Calculated properties

Formula  Symmetry  Case  Method  Calculated smallest direct gap [eV]  experimental value
PbCdSTe (11-20) surface  R3m  6.4 Å film  PBEsol  1.949  -
InGaO2  R3m  -  HSE06@PBE  0.589  -
rocksalt NaCl (110) surface  Fm-3m  5.9 Å film  PBEsol  4.097  bulk NaCl (Fm-3m): band gap 8.5 eV
HgMg4Te5  I-4  (100) surface, 5.1 Å film  r²SCAN  2.365  -